DFT results

r2SCAN-L run on monoclinic Mg2Zn2S3Se (Pm), +0.8% [010] uniaxial strain finished: E_strained − E_unstrained = 0.153 meV atom⁻¹, stress along the uniaxial loading direction (positive for tension) = 0.511 GPa
GGA-PBEsol run on anti-rutile Ti2N, +1.5% [110] uniaxial strain finished: lowest zone-centre optic mode frequency (negative when imaginary) = 76.72 1/cm
GGA-PBEsol run on orthorhombic PdNi3Si4 (Amm2), -2% biaxial strain parallel to (100) finished: volume = 11.8 Å^3/atom
r²SCAN run on orthorhombic As2O3 (Fdd2) finished: εs = 5.7 [measured: As2O3 (senarmontite type, Fd-3m): static permittivity = 3.3]
r²SCAN run on Fr2TlInI6 (Fm-3m) finished: volume = 48.6 Å^3/atom
LDA run on rhombohedral BaNiSn2 (R-3m) finished: density of states within about 0.2 eV of the Fermi energy = 0.447 states/eV per atom, average Fermi velocity = 5.634 10⁵ m/s
r2SCAN+D3(BJ)-ATM run on RbCl2 (I4/mmm) finished: calculated bandgap = 2.65 eV
GGA-PBEsol run on Ag2Au2SnPbO4 (C2), -0.5% biaxial strain in the (001) plane (remark: doubtful) finished: mean clamped-ion dielectric constant = 9.813, long-wavelength index of refraction (isotropic average) = 3.132
LDA run on tetragonal KNaCdTe2 (I-4m2) (remark: doubtful: it includes the strain energy of another functional's geometry) finished: enthalpy of formation = -0.72 eV/atom
r2SCAN+D3(BJ) run on trigonal Zr3SSe3Te2 (P3m1) finished: volume = 26.8 Å^3/atom
GGA-PBEsol run on 3R-CuGaO2 finished: volume = 10.9 Å^3/atom [measured: volume = 11.32 Å³/atom (diffraction)]
GGA-PBEsol run on SrMgZn2Ga2 (P-3m1) finished: lowest zone-centre optic mode frequency (negative when imaginary) = 62.99 1/cm, ρab (phonon-limited, 300 K) = 16.92 μΩ cm, c-axis resistivity due to electron-phonon scattering at 300 K = 26.08 μΩ cm, EPC constant λ = 0.433, electron mean free path (EMFP) at 300 K = 8.506 nm
MACE-MPA-0 (machine-learned potential) run on NbAgCo3Ni (R3m) finished: bulk modulus B = 202 GPa
HSE run on orthorhombic La4O4TeS (Cmmm) finished: lowest zone-centre optic mode frequency (negative when imaginary) = 35.37 1/cm
GGA-PBEsol run on orthorhombic PdPt5Ge3 (Amm2) finished: enthalpy of formation = -0.43 eV/atom
r²SCAN run on alpha-Pt2Si, -2.4% biaxial strain parallel to (100) finished: volume = 15.2 Å^3/atom [measured: unstrained Pt2Si (I4/mmm): volume = 15.49 Å³/atom (diffraction)]